1. cubic AsS in F-43m: SCAN+rVV10 theoretical band gap 0.00 eV [experiment: AsS (P21/c): band gap = 2.4 eV (single crystal, photoconductivity threshold)]
2. triclinic C8H7BrO2 in P-1, at 4 GPa: HSE06+D3(BJ) (remark: doubtful: the cell isn't fully relaxed) theoretical band gap 3.08 eV
3. tetragonal Rb3MnO4 in I-42m: DFT-PBEsol theoretical band gap 1.18 eV
4. monoclinic Cd3Y4Fe2 in P2/m, FM ordering: DFT-r2SCAN theoretical band gap 0.00 eV
5. antifluorite K2O: DFT-HSE06 theoretical band gap 3.09 eV
6. cubic Ne in Fm-3m, at 4 GPa: HSE06+D3 theoretical band gap 15.48 eV [experiment: Ne (solid, Fm-3m) at ambient pressure: band gap = 21.4 eV (single crystal)]
7. tetragonal ScTaAu8 in P4/m: DFT-PBEsol theoretical band gap 0.00 eV
8. Sc4RhCo2Hg in R-3m, +1.2% biaxial strain in the (0001) plane: HSE12 theoretical band gap 0.00 eV
9. tetragonal BSb in P4_2/mnm: DFT-HSE06 theoretical band gap 1.14 eV
10. Ag2S3 in R-3m: HSE06+D3(BJ) theoretical band gap 0.00 eV
11. trigonal Ca2PbCl6 in P-31m, (0001)-plane biaxial strain: +0.75%: PBEsol+D3(BJ) theoretical band gap 3.96 eV
12. delafossite YCuO2 in R-3m, (10-10) biaxial strain, ε∥ = +2.4%, ε⊥ = 0: QSGW theoretical band gap 5.15 eV [experiment: unstrained YCuO2 (phase not stated): optical gap = 3.5 eV]